Calculated properties

At the MACE-MPA-0 (machine-learned potential) level, In5LuRh (P4/mmm) (remark: without LO-TO splitting) shows a highest zone-center phonon of 168 cm-1.
At the r2SCAN+D3(BJ) level, C18H18Br2N2O2 (P-1) shows a lowest optical phonon at the zone centre (negative if imaginary) of 35.16 cm⁻¹.
At the r2SCAN+rVV10 level, Fe4MgTi (F-43m) ([111] axis strained uniaxially by +1%) (remark: doubtful) shows a magnetic moment of 1.25 μB/atom.
At the WC level, thiospinel NiRh2S4 shows a density of states within about 0.4 eV of the Fermi level of 0.583 states/eV per atom.
At the r2SCAN level, Al6Co2IrRh2Ru (Fmm2) shows a density of states within about 0.4 eV of the Fermi level of 0.203 states/eV per atom and an energy relative to the Pmm2 order with 33% unlike pairs of -7.882 meV/atom.
According to PBEsol, cubic perovskite BaNbO3 (Pm-3m) has a volume of 13.6 Å³/atom. In experiments on it, the volume is 13.18 Å³/atom (diffraction).
According to TASK, Al2Ga3N2Sb3 (Cm) (constrained to the Ga3Al2N2As3 lattice) has a density of states within about 0.2 eV of the Fermi level of 0.051 states/eV per atom.
According to LAK, CsRb2MnO4 (I-42m) (at 0.5 GPa) has a largest spin moment on one atom of 1.755 μB.
At the HSE06 level, HfLiNO (Pmmn) shows a calculated smallest direct gap of 3.163 eV.
According to r2SCAN+D3(BJ), O (P4_2/mnm) (pressurized to 2 GPa) has an onset of strong absorption (10 per μm) of 6.254 eV, a reflectance at 589 nm of 3.803 %, a refractive index at 589 nm of 1.484, an extinction coefficient at 589 nm of 0.000, a refractive index at 193 nm of 2.127 and an extinction coefficient at 193 nm of 0.314. When O2 (solid) at ambient pressure is measured, the refractive index is 1.25 (4 K).
According to HSE06, Fe2In3 (P-3m1) ((0001)-plane biaxial strain: +1%) has a magnetic moment of 1.03 μB/atom.
At the LDA level, CdMg2S4Zn (P3m1) shows a volume of 21.5 Å³/atom.